## rhombohedral dibismuth tritelluride (space group R-3m)
r²SCANh results
volume: 36 Å³ per atom
experiment: volume = 33.95 Å³/atom (diffraction)

## BaHgS2 (space group Pmc2_1)
LDA results
volume: 26 Å³ per atom
experiment: volume = 27.86 Å³/atom (296 K, diffraction)

## rhombohedral elemental antimony (space group R-3m)
revPBE+D3 results
longitudinal speed of sound: 3.75 km/s
transverse speed of sound: 2.26 km/s
Debye temperature: 226 K
experiment: longitudinal speed of sound = 3140 m/s (α-As type), transverse speed of sound = 1.8 km/s (α-As type), Debye temperature = 210 K (rhombohedral, calorimetric)

## defect stannite HgIn2Te4, lattice parameters and atomic positions from r2SCAN+rVV10
r²SCAN+rVV10 with independent particles and HSE06's gap results
remark: at long wavelengths
refractive index: 3.10
birefringence: 0.0239

## 1:2 ordered perovskite barium magnesium tantalum oxide
r2SCAN results
calculated least direct gap: 4.05 eV

## cryolite (sodium aluminum hexafluoride)
r²SCANh results
static permittivity: 6
experiment: static permittivity = 8.1 (cryolite)

## inverse spinel diiron nickel tetraoxide (space group Imma)
vdW-DF2 results
isotropic shear modulus: 61.0 GPa
isotropic Young's modulus: 162 GPa
isotropic Poisson's ratio: 0.327
experiment: NiFe2O4 (Fd-3m): shear modulus = 73.4 GPa (polycrystal, 298 K), Young's modulus = 180 GPa, Poisson's ratio = 0.327 (polycrystal, 298 K)

## BaCuTeF (space group P4/nmm)
HSE06 results
calculated least direct gap: 2.01 eV
experiment: band gap = 2.3 eV (298 K, bulk sample)

## zircon lutetium vanadate
MS2 results
remark: without LO-TO splitting
top optical phonon: 918 cm⁻¹
experiment: highest zone-centre phonon = 900 cm⁻¹ (single crystal, polarized micro-Raman spectroscopy)

## K2ZnSn2Se6 (space group P4/ncc), lattice parameters and atomic positions from r2SCAN+rVV10
PBE0 results
calculated band gap: 3.2 eV
experiment: K2ZnSn2Se6 (tetragonal): band gap = 1.71 eV

## hcp dysprosium (space group P6_3/mmc)
SCAN results
volume: 31 Å³ per atom
experiment: volume = 31.52 Å³/atom (diffraction)

## NbPt3 (space group P21/m)
r2SCAN results
lattice constant a: 4.897 Å
lattice constant b: 5.568 Å
lattice constant c: 9.343 Å
cell angle β: 100.69 degrees
experiment: b = 5.537 Å (on the paper's own axes)

## yttrium nickel borocarbide (space group I4/mmm)
BEEF-vdW results
net moment: 0.0 μB per atom

## iseite (Mn2Mo3O8)
HSE06+D3 results
remark: D3 may have made this false
calculated band gap: 2.5 eV

## fluorite CdF2 (space group Fm-3m)
r²SCAN0 results
calculated least direct gap: 7.06 eV
experiment: smallest direct gap = 8.4 eV

## yttrium vanadate (space group I4_1/amd)
r²SCAN, harmonic results
highest phonon at Γ with LO-TO splitting: 968 cm⁻¹